fcc Al, -1.5% (001) biaxial strain; PBEsol (remark: doubtful: the k-mesh, or the interpolation on it, may be too coarse); phonon-limited in-plane resistivity ρab at 300 K: 2.271 μΩ·cm; c-axis resistivity due to electron-phonon scattering at 300 K: 2.206 μΩ·cm; electron-phonon coupling strength λ: 0.398; mean free path le of conduction electrons at 300 K: 24.14 nm; vs measured: unstrained Al (Fm-3m): resistivity = 2.8 μΩ cm (bulk), resistivity = 2.82 μΩ cm (bulk); unstrained Al (fcc, Fm-3m): electron–phonon coupling constant = 0.381 (tunnelling spectroscopy)
NiAs-type PtSn; PBEsol; phonon-limited in-plane resistivity ρab at 300 K: 6.136 μΩ·cm; c-axis resistivity due to electron-phonon scattering at 300 K: 14.18 μΩ·cm; electron-phonon coupling strength λ: 0.346; mean free path le of conduction electrons at 300 K: 14.22 nm
rutile-type IrO2, -1.2% (001) biaxial strain; PBEsol; phonon-limited in-plane resistivity ρab at 300 K: 6.589 μΩ·cm; c-axis resistivity due to electron-phonon scattering at 300 K: 10.37 μΩ·cm; electron-phonon coupling strength λ: 0.153; mean free path le of conduction electrons at 300 K: 17.23 nm; vs measured: unstrained IrO2 (rutile, P42/mnm): resistivity = 28 μΩ cm (single crystal, in the basal plane, 300 K, resistivity), resistivity = 49 μΩ cm (single crystal, along c, 300 K, resistivity)
alpha-Ta2C (P-3m1), at 6 GPa; PBEsol; phonon-limited in-plane resistivity ρab at 300 K: 14.77 μΩ·cm; c-axis resistivity due to electron-phonon scattering at 300 K: 12.06 μΩ·cm; electron-phonon coupling strength λ: 0.174; mean free path le of conduction electrons at 300 K: 18.88 nm; vs measured: Ta2C (P-3m1) at ambient pressure: resistivity = 49 μΩ cm (293 K)
TiMoN (I41md), on the lattice of TiMoC; PBEsol (remark: doubtful); phonon-limited in-plane resistivity ρab at 300 K: 133.3 μΩ·cm; c-axis resistivity due to electron-phonon scattering at 300 K: 199.9 μΩ·cm; electron-phonon coupling strength λ: 1.614; mean free path le of conduction electrons at 300 K: 0.763 nm
zirconium hafnium carbide (ZrHfC) (R3m, no. 160); r²SCAN; phonon-limited in-plane resistivity ρab at 300 K: 25.39 μΩ·cm; c-axis resistivity due to electron-phonon scattering at 300 K: 47.26 μΩ·cm; electron-phonon coupling strength λ: 0.543; mean free path le of conduction electrons at 300 K: 5.309 nm
cubic ReO3, +2.4% (001) biaxial strain; PBEsol (remark: doubtful); phonon-limited in-plane resistivity ρab at 300 K: 6.952 μΩ·cm; c-axis resistivity due to electron-phonon scattering at 300 K: 5.910 μΩ·cm; electron-phonon coupling strength λ: 0.219; mean free path le of conduction electrons at 300 K: 21.55 nm; vs measured: unstrained ReO3 (Pm-3m): resistivity = 6.95 μΩ cm (300 K), resistivity = 10 μΩ cm (300 K)
rhombohedral Sb (R-3m, no. 166), -2% (0001) biaxial strain; PBEsol; phonon-limited in-plane resistivity ρab at 300 K: 40.45 μΩ·cm; c-axis resistivity due to electron-phonon scattering at 300 K: 39.41 μΩ·cm; electron-phonon coupling strength λ: 0.310; mean free path le of conduction electrons at 300 K: 14.60 nm; vs measured: unstrained Sb (R-3m): resistivity = 38.6 μΩ cm (in the basal plane, 298 K), resistivity = 42.47 μΩ cm (single crystal, along c, 348 K, current 7 deg from trigonal axis, approximate absolute value)
yttrium silicide (YSi2) (R-3m, no. 166); PBEsol; phonon-limited in-plane resistivity ρab at 300 K: 12.27 μΩ·cm; c-axis resistivity due to electron-phonon scattering at 300 K: 24.84 μΩ·cm; electron-phonon coupling strength λ: 0.241; mean free path le of conduction electrons at 300 K: 11.26 nm; vs measured: YSi2 (phase not stated): resistivity = 69 μΩ cm (298 K)
Cu (Fm-3m), +0.8% biaxial strain in the (001) plane; PBEsol; phonon-limited in-plane resistivity ρab at 300 K: 1.683 μΩ·cm; c-axis resistivity due to electron-phonon scattering at 300 K: 1.694 μΩ·cm; electron-phonon coupling strength λ: 0.119; mean free path le of conduction electrons at 300 K: 40.03 nm; vs measured: unstrained Cu (Fm-3m): electron–phonon coupling constant = 0.13 (average over Fermi surface); unstrained Cu (fcc, Fm-3m): resistivity = 1.7 μΩ cm (298 K), resistivity = 1.7 μΩ cm (293 K)
AlB2-type ZrB2; PBEsol; phonon-limited in-plane resistivity ρab at 300 K: 4.496 μΩ·cm; c-axis resistivity due to electron-phonon scattering at 300 K: 5.647 μΩ·cm; electron-phonon coupling strength λ: 0.115; mean free path le of conduction electrons at 300 K: 50.81 nm; vs measured: resistivity = 9.2 μΩ cm (AlB2 type, 293 K)
Ba (Im-3m), +2.4% uniaxial strain along [111]; r²SCAN; phonon-limited in-plane resistivity ρab at 300 K: 26.26 μΩ·cm; c-axis resistivity due to electron-phonon scattering at 300 K: 23.46 μΩ·cm; electron-phonon coupling strength λ: 0.213; mean free path le of conduction electrons at 300 K: 14.35 nm; vs measured: unstrained Ba (Im-3m): resistivity = 36 μΩ cm (293 K), resistivity = 34.3 μΩ cm (300 K)
CsCl-type CoAl, -0.8% (001) biaxial strain; PBEsol; phonon-limited in-plane resistivity ρab at 300 K: 3.898 μΩ·cm; c-axis resistivity due to electron-phonon scattering at 300 K: 3.715 μΩ·cm; electron-phonon coupling strength λ: 0.065; mean free path le of conduction electrons at 300 K: 63.46 nm; vs measured: unstrained CoAl (Pm-3m): resistivity = 14 μΩ cm (295 K); unstrained CoAl (Pm-3m): resistivity = 16.6 μΩ cm
calcium ruthenium phosphide (CaRu2P2) (I4/mmm, no. 139); PBEsol; phonon-limited in-plane resistivity ρab at 300 K: 17.67 μΩ·cm; c-axis resistivity due to electron-phonon scattering at 300 K: 12.33 μΩ·cm; electron-phonon coupling strength λ: 0.247; mean free path le of conduction electrons at 300 K: 11.74 nm
Ti2CIn (P63/mmc, no. 194); PBEsol; phonon-limited in-plane resistivity ρab at 300 K: 8.608 μΩ·cm; c-axis resistivity due to electron-phonon scattering at 300 K: 40.09 μΩ·cm; electron-phonon coupling strength λ: 0.128; mean free path le of conduction electrons at 300 K: 18.65 nm; vs measured: resistivity = 20 μΩ cm (polycrystal, 295 K), resistivity = 20 μΩ cm (300 K)
platinum silicide (Pt2Si) (I4/mmm, no. 139), +0.5% (001) biaxial strain; PBEsol; phonon-limited in-plane resistivity ρab at 300 K: 4.870 μΩ·cm; c-axis resistivity due to electron-phonon scattering at 300 K: 3.675 μΩ·cm; electron-phonon coupling strength λ: 0.276; mean free path le of conduction electrons at 300 K: 35.35 nm; vs measured: Pt2Si (I4/mmm): resistivity = 35.2 μΩ cm (film, 295 K, four-point probe)
intermetallic Ag2Cd (R-3m, no. 166), fixed Ag2In cell; PBEsol; phonon-limited in-plane resistivity ρab at 300 K: 5.665 μΩ·cm; c-axis resistivity due to electron-phonon scattering at 300 K: 4.281 μΩ·cm; electron-phonon coupling strength λ: 0.302; mean free path le of conduction electrons at 300 K: 20.81 nm
hexagonal close-packed Zn; PBEsol (remark: doubtful); phonon-limited in-plane resistivity ρab at 300 K: 6.799 μΩ·cm; vs measured: resistivity = 5.9 μΩ cm (hexagonal, single crystal, in the basal plane, 298 K)
LuNiBC (P4/nmm, no. 129); PBEsol; phonon-limited in-plane resistivity ρab at 300 K: 18.14 μΩ·cm; c-axis resistivity due to electron-phonon scattering at 300 K: 14.91 μΩ·cm; electron-phonon coupling strength λ: 0.268; mean free path le of conduction electrons at 300 K: 14.15 nm
AlB2-type YB2 (P6/mmm), at 3 GPa; PBEsol; phonon-limited in-plane resistivity ρab at 300 K: 11.64 μΩ·cm; c-axis resistivity due to electron-phonon scattering at 300 K: 14.47 μΩ·cm; electron-phonon coupling strength λ: 0.377; mean free path le of conduction electrons at 300 K: 10.37 nm; vs measured: YB2 (P6/mmm) at ambient pressure: resistivity = 39 μΩ cm (single crystal, in the basal plane, 293 K), resistivity = 39 μΩ cm (298 K)
hexagonal close-packed Os, -0.8% (0001) biaxial strain; PBEsol; phonon-limited in-plane resistivity ρab at 300 K: 7.316 μΩ·cm; c-axis resistivity due to electron-phonon scattering at 300 K: 5.269 μΩ·cm; electron-phonon coupling strength λ: 0.402; mean free path le of conduction electrons at 300 K: 9.156 nm; vs measured: unstrained Os (P63/mmc): resistivity = 9.52 μΩ cm (293 K, soft), resistivity = 8.1 μΩ cm (polycrystal, 273 K, handbook value), electron–phonon coupling constant = 0.39 (empirical, from tunnelling, Tc and specific heat)
AuIn2 (Fm-3m), -1% uniaxial strain along [001]; r²SCAN; phonon-limited in-plane resistivity ρab at 300 K: 7.786 μΩ·cm; c-axis resistivity due to electron-phonon scattering at 300 K: 8.018 μΩ·cm; electron-phonon coupling strength λ: 0.412; mean free path le of conduction electrons at 300 K: 15.11 nm; vs measured: unstrained AuIn2 (Fm-3m): resistivity = 8 μΩ cm (295 K, quoted from Jan et al.), resistivity = 6.3 μΩ cm (273 K)
intermetallic LaAl4 (I4/mmm, no. 139), fixed SrAl4 cell; PBEsol; phonon-limited in-plane resistivity ρab at 300 K: 28.30 μΩ·cm; c-axis resistivity due to electron-phonon scattering at 300 K: 21.89 μΩ·cm; electron-phonon coupling strength λ: 0.535; mean free path le of conduction electrons at 300 K: 5.894 nm
AuCu3-type YIn3 (Pm-3m), +1.5% biaxial strain in the (001) plane, other dimensions held; PBEsol; phonon-limited in-plane resistivity ρab at 300 K: 14.39 μΩ·cm; c-axis resistivity due to electron-phonon scattering at 300 K: 12.95 μΩ·cm; electron-phonon coupling strength λ: 0.477; mean free path le of conduction electrons at 300 K: 9.104 nm; vs measured: unstrained YIn3 (Pm-3m): resistivity = 8 μΩ cm (single crystal, 295 K, four-wire resistance)